Calculated properties

When undoped La2CrO6 (C2/c) is measured, the band gap is 2.39 eV (powder, diffuse reflectance absorption edge). At the HSE06 hybrid DFT level, N_O (site 3 of 3) in La₂CrO₆ [C2/c] (1 in 24) shows a calculated max. energy gap near E_F of 2.396 eV, a calculated gap between the highest occupied and lowest unoccupied levels of 2.396 eV, a net spin magnetization integrated over the cell of 1 Bohr magnetons and a largest atomic spin magnetic moment of 0.796 Bohr magnetons.
According to HSE06 hybrid DFT, neutral v_Na (site 2 of 2) in Na₂LaBiTe₄ [P2/m] (32-atom cell) has a calculated max. energy gap near E_F of 1.706 eV and a calculated gap between the highest occupied and lowest unoccupied levels of 0.000 eV.
At the r2SCAN meta-GGA level, Ta_V in Ca₂VN₃ [Cmc2₁] (1 in 6) shows a calculated max. energy gap near E_F of 2.234 eV and a calculated gap between the highest occupied and lowest unoccupied levels of 2.234 eV.
At the vdW-DF3-opt1 level, Sr substituting for Ba in Li2BaCaP2 [P-3m1] (1 in 4) shows a calculated max. energy gap near E_F of 0.660 eV and a calculated gap between the highest occupied and lowest unoccupied levels of 0.660 eV.
When undoped MgTi2O5 (Cmcm) is measured, the band gap is 3.6 eV (298 K). According to vdW-DF-C09, Ir_Ti in karrooite (MgTi₂O₅) (1 in 12) (remark: doubtful) has a calculated max. energy gap near E_F of 1.345 eV.
According to HSE12s, a neutral Ba vacancy (site 2 of 2) in BaO2 [Cmce] (24-atom cell) has a calculated max. energy gap near E_F of 3.642 eV, a calculated gap between the highest occupied and lowest unoccupied levels of 0.202 eV, a net spin magnetization integrated over the cell of 2 Bohr magnetons and a largest atomic spin magnetic moment of 0.347 Bohr magnetons.
As measured, undoped MgMoO4 (C2/m) has a band gap of 4.97 eV (single crystal, optical absorption edge). According to r2SCAN meta-GGA, Si substituting for Mg in wolframite-type MgMoO4 [P2/c] (25% Si) has a calculated max. energy gap near E_F of 2.092 eV and a calculated gap between the highest occupied and lowest unoccupied levels of 0.290 eV.
In experiments on undoped KP2BiS6 (P21), the band gap is 2.3 eV (powder, 295 K, UV-vis diffuse reflectance). At the HSE06 hybrid DFT level, neutral v_Bi in KP₂BiS₆ [P2₁] (40-atom cell) shows a calculated max. energy gap near E_F of 1.825 eV, a calculated gap between the highest occupied and lowest unoccupied levels of 1.111 eV, a net spin magnetization integrated over the cell of 1 Bohr magnetons and a largest atomic spin magnetic moment of 0.277 Bohr magnetons.
At the AK13 level, Mo3S2SeTe3 [Cm] shows a calculated max. energy gap near E_F of 0.976 eV and a calculated gap between the highest occupied and lowest unoccupied levels of 0.976 eV.
According to GW (G₀W₀@r²SCAN), a neutral N vacancy (site 5 of 8) in GaAl4B3N8 [Cm] (48-atom cell) has a calculated max. energy gap near E_F of 1.811 eV and a calculated gap between the highest occupied and lowest unoccupied levels of 1.726 eV.
According to HISS, neutral v_K in elpasolite-type K₂LiFeF₆ (30-atom cell) (remark: doubtful: the run may have ended in a false, metastable or unconverged electronic or spin state) has a calculated max. energy gap near E_F of 4.376 eV, a calculated gap between the highest occupied and lowest unoccupied levels of 0.000 eV and a largest atomic spin magnetic moment of 4.307 Bohr magnetons.
Experiment gives GeS2 (amorphous) an optical gap of 3.07 eV. At the r²SCAN0 level, GeS₂ [I4̄2d] shows a calculated max. energy gap near E_F of 4.620 eV and a calculated gap between the highest occupied and lowest unoccupied levels of 4.620 eV.
When undoped CuInTe2 (I-42d) is measured, the band gap is 1.06 eV. At the HSE06 hybrid DFT level, Mo_Cu in chalcopyrite CuInTe₂ (1 in 8) shows a calculated max. energy gap near E_F of 0.414 eV and a calculated gap between the highest occupied and lowest unoccupied levels of 0.000 eV.
According to r²SCANh, C_O (site 3 of 3) in SrTa₄O₁₁ [P6₃22] (1 in 22) has a calculated max. energy gap near E_F of 2.406 eV, a calculated gap between the highest occupied and lowest unoccupied levels of 2.406 eV and a net spin magnetization integrated over the cell of 2 Bohr magnetons.
At the r2SCAN meta-GGA level, Ge substituting for Al in InAlAsSb [R3m] (1 in 7) shows a calculated max. energy gap near E_F of 0.352 eV and a calculated gap between the highest occupied and lowest unoccupied levels of 0.000 eV.
According to CAM-B3LYP, neutral v_Sc (site 3 of 3) in YScN₂ [C2] (36-atom cell) has a calculated max. energy gap near E_F of 0.633 eV, a calculated gap between the highest occupied and lowest unoccupied levels of 0.000 eV and a largest atomic spin magnetic moment of 0.705 Bohr magnetons.